AgPdZrMg [#216] by PBEsol → elastic stiffness coefficient c<sub>44</sub> 45.95 GPa, unscreened plasma energy averaged over polarisation directions 4.507 eV, (ρλ)_avg over directions 11.05 10⁻¹⁶ Ω m², ν (Hill average) 0.368, longitudinal sound velocity v<sub>l</sub> (polycrystalline) 4.610 km s⁻¹, polycrystalline shear wave velocity 2.105 km s⁻¹
AuLaSe<sub>2</sub> [#12], biaxially strained by -2% in the (001) plane by r²SCAN → unit-cell edge length a 7.540 Å, b lattice parameter 4.747 Å, lattice constant c 7.050 Å, crystal density 6.849 g/cm³, mean nearest-neighbor separation 2.567 Å, shortest bond length from Se to its first coordination sphere 2.418 Å
SnZnCu<sub>2</sub>Se<sub>2</sub>S<sub>2</sub> [#35] by mBEEF → average DOS within approximately ±0.4 eV of the Fermi level 0.158 states/eV per atom
γ-GaSe [#160] by LDA → calculated band gap E<sub>g</sub> 0.74 eV [experiment: band gap 2.0 eV]
CaHfF6 [Fm-3m] by r²SCAN → calculated band gap E<sub>g</sub> 8.25 eV
Ir2CoAl3 [P-3m1] by LDA → average DOS within approximately ±0.2 eV of the Fermi level 0.461 states/eV per atom
GaNbY [#129] by r²SCAN → out-of-plane (c-axis) ρλ product 77.63 10⁻¹⁶ Ω m²
Ga<sub>2</sub>CaSe<sub>2</sub>Te<sub>2</sub> [#66] by PBEsol (remark: doubtful) → mean clamped-ion dielectric constant 9.275, mean κ<sub>lat</sub> (T = 300 K) 1.209 W/m·K, isotropic average of the lattice thermal conductivity tensor at 300 K in the absence of isotopic disorder 1.222 W/m·K, direction-averaged n(0) 3.045
Ti6PtSn [Pm-3] by LDA+SOC → average DOS within approximately ±0.2 eV of the Fermi level 1.169 states/eV per atom
RbNbS3 [Amm2] by RPA@r²SCAN (remark: doubtful: it includes the strain energy of another functional's geometry) → E<sub>f</sub> -1.21 eV per atom
ZrTiSi<sub>2</sub> [#12] by MS-B86bl → E<sub>f</sub> -0.47 eV per atom
NiPd<sub>5</sub> [#123] by HISS (remark: doubtful; without LO-TO splitting) → highest phonon wavenumber at q = 0 (without LO–TO splitting) 242 cm⁻¹
W3MoS5Se3 [P3m1], -0.8% uniaxial strain along [11-20] by GFN1-xTB (tight binding) (remark: doubtful: it relaxed to a cell whose proportions differ from the given one's by over 8%) → cell volume per atom 17.7 Å3/atom
Sc<sub>2</sub>LuLi<sub>3</sub>Te<sub>6</sub> [#162] by rMS-RPBEl → m<sub>h</sub>* (harmonic average over directions) 0.299 m_0, excess enthalpy over a mechanical mixture of P-3m1 LiLuTe<sub>2</sub> and P-3m1 LiScTe<sub>2</sub> 1.985 meV per atom
Cu7Si [Fm-3m] by PBEsol+D3(BJ) → average DOS within approximately ±0.2 eV of the Fermi level 0.275 states/eV per atom
AlAs, biaxially strained by -0.5% in the (111) plane by PBEsol → ΔE vs. the undeformed cell 0.591 meV per atom, average in-plane stress (σ<sub>xx</sub> + σ<sub>yy</sub>)/2 (tensile > 0) -0.804 GPa
ZnCdS<sub>2</sub> [#115], +1.6% [001] uniaxial strain by MS1 → ΔE vs. the undeformed cell 1.026 meV per atom, uniaxial stress (tension positive) 1.008 GPa
RuSF [#156] by r²SCAN+rVV10 → unit-cell edge length a 3.391 Å, lattice constant c 4.573 Å, crystal density 5.546 g/cm³, mean nearest-neighbor separation 2.233 Å
As2SSe2 [R-3m] by LDA → E<sub>f</sub> -0.19 eV per atom
ZrGe [#225] by PET-MAD-S 1.6 (machine-learned potential) → cell volume per atom 20.4 Å3/atom
B1 InP by r²SCAN+D4 → cell volume per atom 20.5 Å3/atom [experiment: InP (F-43m): volume 25.41 Å³/atom (diffraction)]
GaPt<sub>2</sub>Ca<sub>2</sub> [#71], fixed Ca<sub>2</sub>Pt<sub>2</sub>Sn cell by PBEsol (remark: without LO-TO splitting) → highest phonon wavenumber at q = 0 (without LO–TO splitting) 200 cm⁻¹
CsHO [#36] by SevenNet-0 (machine-learned potential) → cell volume per atom 19.2 Å3/atom
Cs2PdTe2 [Immm] by mBEEF → conduction-band effective mass 0.67 m_0